DFT results

[PBE] LiVMoO6 (space group No. 40): enthalpy of formation = -2.2 eV per atom
[r2SCAN+rVV10] MnNi2P2 (space group No. 11): enthalpy of formation = -0.5 eV per atom
[r2SCAN] NaZr2VF11 (space group C2/m): enthalpy of formation = -3.7 eV per atom
[r2SCAN+rVV10] Sc2InCl4F3 (space group No. 10): enthalpy of formation = -2.9 eV per atom
[r2SCAN] Ti4Nb3Ga2 (space group I4/mmm): enthalpy of formation = -0.3 eV per atom
[r2SCAN] Mg5Rh2Pt (space group No. 123): enthalpy of formation = -0.5 eV per atom
[r2SCAN] LiMgVO4 (space group No. 82): enthalpy of formation = -2.6 eV per atom
[HSE06] LiLa2OsO6 (space group C2/m): enthalpy of formation = -2.5 eV per atom
[r2SCAN] Cs3Ni2O5 (space group No. 65): enthalpy of formation = -1.1 eV per atom
[r2SCAN+rVV10] Mn2RhPd (space group No. 139): enthalpy of formation = -0.5 eV per atom
[r2SCAN+U] rhombohedral gallium(III) fluoride: enthalpy of formation = -2.9 eV per atom; vs observed: formation enthalpy = -1175 kJ/mol
[r2SCAN] Heusler ScPt2In: enthalpy of formation = -1.0 eV per atom
[PBE] Li3SiF7 (space group No. 146): enthalpy of formation = -3.0 eV per atom
[r2SCAN+rVV10] Co(IO3)3 (space group No. 146): enthalpy of formation = -0.4 eV per atom
[HSE06] In6TeO12 (space group R-3): enthalpy of formation = -1.5 eV per atom
[r2SCAN+rVV10] Cs2NaSmCl6 (space group No. 225): enthalpy of formation = -2.5 eV per atom
[r2SCAN+U] Ca2Fe2O5 (space group Cmce): enthalpy of formation = -2.4 eV per atom; vs observed: Ca2Fe2O5 (Pnma): formation enthalpy = -2140 kJ/mol (298 K, thermochemical tables)
[r2SCAN] TiFe2Co5 (space group No. 123): enthalpy of formation = -0.2 eV per atom
[HSE06+D3] BeGeF4 (space group P21): enthalpy of formation = -2.7 eV per atom
[r2SCAN+rVV10] Ca2PdSb (space group No. 63), non-spin-polarized: enthalpy of formation = -0.7 eV per atom
[PBE] LiVSi2O6 (space group No. 15): enthalpy of formation = -2.5 eV per atom
[r2SCAN] Be2SeI2 (space group No. 119): enthalpy of formation = -0.7 eV per atom
[r2SCAN] CuGe4P3 (space group P2221): enthalpy of formation = -0.1 eV per atom
[r2SCAN+rVV10] Eu2IBrF2 (space group No. 11): enthalpy of formation = -3.2 eV per atom